Computed values

When LaY2LuO6 in Cm is calculated with HSE06@PBE, the calculated smallest direct gap is 5.607 eV.
When Ga₃Se₂S in Cm, monoclinic is calculated with PBE0@PBE, the calculated smallest direct gap is 2.483 eV.
We ran HSE06@PBE on GeZrO₃ in I4/m, tetragonal (1.5 GPa) and found that its calculated smallest direct gap is 2.795 eV.
When In₂GaAl₃N₆ in Cm, monoclinic (uniaxial strain ∥ [100]: +2.4%, transverse dimensions constant) is calculated with GGA-PBEsol, the calculated smallest direct gap is 1.327 eV.
When wurtzite GaSb in P63mc is calculated with PBE+D3(BJ) (remark: doubtful: the gap is so narrow that the bands may be crossed or inverted), the calculated smallest direct gap is 0.134 eV. When GaSb (P63mc) is measured, the band gap is 0.84 eV (nanostructure, monochromated valence EELS onset).
When ordered Hf₀.₅Zr₀.₅O₂ in P4/mmm, tetragonal is calculated with HSE06@PBE, the calculated smallest direct gap is 5.241 eV.
When ordered In₀.₅Ga₀.₅S₀.₃₇₅Se₀.₆₂₅ in P3m1, trigonal ([1-100]–[0001] shear strain: +6.75%) is calculated with RPBE+D3 (remark: doubtful: the cell's symmetry or starting geometry may have kept it from a lower structure), the calculated smallest direct gap is 0.678 eV.
We ran HSE06@PBE on CdZnSSe in Pmm2 (at 0.5 GPa) and found that its calculated smallest direct gap is 1.960 eV. Measurements on Cd0.5Zn0.5S0.5Se0.5 (wurtzite, P63mc) find a band gap of 2.45 eV (film, 300 K, optical transmission).